Calculated properties

With PBE+rVV10L, we obtain for ordered GeS$_{0.5}$Te$_{0.5}$ in R3m a theoretical energy gap of 0.53 eV.
Calculations on cesium silver antimony chloride double perovskite with DFT (PBE) yield a theoretical energy gap of 1.29 eV.
Calculations on Mg$_3$PbS$_4$ in Pm$\bar{3}$m with hybrid DFT (HSE06) yield a theoretical energy gap of 0.00 eV.
Calculations on ordered Mg$_{0.5}$Cd$_{0.5}$Se in R3m with GLLB-SC yield a theoretical energy gap of 2.66 eV.
With rVV10, we obtain for TaNbSi in P3m1 a theoretical energy gap of 0.00 eV.
Calculations on HInO$_2$ in Pmn2$_1$ with HSE06@PBE yield a theoretical energy gap of 3.58 eV. In the lab, it shows an optical gap of 3.7 eV (at an unstated temperature, by diffuse reflectance, on a powder).
Calculations on LiO$_3$Br in R3m with hybrid DFT (HSE06) yield a theoretical energy gap of 5.51 eV.
Calculations on W$_2$Al$_3$ in I4/mmm (using the Ru$_2$Al$_3$ cell parameters) with DFT (PBEsol) yield a theoretical energy gap of 0.00 eV.
With PBE0@PBE, we obtain for wurtzite CdS in P63mc (+1% biaxial strain in the (0001) plane) a theoretical energy gap of 2.81 eV. Measurements on unstrained CdS (greenockite, P63mc) find a band gap of 2.4 eV.
Calculations on galena (lead sulfide) in Fm$\bar{3}$m (at p = 1 GPa) with DFT (PBEsol) (remark: doubtful: the gap is so narrow that the bands may be crossed or inverted) yield a theoretical energy gap of 0.14 eV. Experimentally, PbS (Fm-3m) at ambient pressure has a band gap of 0.41 eV (powder, diffuse reflectance).
With HSE06@PBE, we obtain for α-rhombohedral boron (at p = 7.5 GPa) a theoretical energy gap of 1.70 eV. Experimentally, B (phase not stated) at ambient pressure has a band gap of 1.55 eV (298 K).
With PBE0@PBE, we obtain for BeZnSe$_2$ in R3m (+0.5% (0001) biaxial strain) a theoretical energy gap of 4.12 eV.